Within PBE0, Ga₄B₂As₅Sb (P3m1) is found to have a calculated minimum vertical band gap of 1.130 eV.
Within HSE, Li2CuBi (Cmcm) (remark: doubtful) is found to have a calculated minimum vertical band gap of 0.476 eV.
ScGaAlN₃ (P3m1) (ε_biax = +1.5% in the (0001) plane, all other strains zero) was studied in rSCAN, where its calculated minimum vertical band gap equals 2.557 eV.
Ca₃SeC₃ (P6̄m2) was studied in r²SCAN, where its calculated minimum vertical band gap equals 2.234 eV.
Sr₄PbTe₅ (I4/mmm) was studied in evGW0@r²SCAN, where its calculated minimum vertical band gap equals 2.009 eV.
Within PBE0, Sc₂SiGeSe₆ (R3) ((0001) plane strained biaxially by -3%) is found to have a calculated minimum vertical band gap of 2.725 eV.
Within HSE, Cs₂AuAs (Cmcm) (pressurized to 4 GPa) is found to have a calculated minimum vertical band gap of 1.373 eV.
MgPb₃SnS₅ (R3m) (-3.6% [0001] uniaxial strain) was studied in GGA-PBEsol (remark: doubtful: the gap is so narrow that the bands may be crossed or inverted), where its calculated minimum vertical band gap equals 0.039 eV.
Within HSE, cubic pyrochlore Ca₂Ta₂O₇ (-3% [111] uniaxial strain) is found to have a calculated minimum vertical band gap of 3.720 eV, an energy difference ΔE with respect to the unstrained lattice of 10.75 meV atom⁻¹ and a uniaxial tensile stress (negative in compression) of -8.984 GPa.
When unstrained WS2 (3R, R3m) is measured, the smallest direct gap is 2.06 eV (77 K, A exciton transition energy, exciton binding not added). Within r²SCAN+D3(BJ), rhombohedral WS₂ (-1.6% [11̄00] uniaxial strain) is found to have a calculated minimum vertical band gap of 2.066 eV.
In experiments on MgZnO2 (alloy, P63mc), the band gap is 4.5 eV (film). Within TPSSh, MgZnO₂ (I4₁/amd) (pressurized to 2.5 GPa) is found to have a calculated minimum vertical band gap of 4.242 eV.
Ga₂MoWO₈F₂ (P4̄m2) (-1.6% [100] uniaxial strain) was studied in r²SCAN, where its calculated minimum vertical band gap equals 3.749 eV.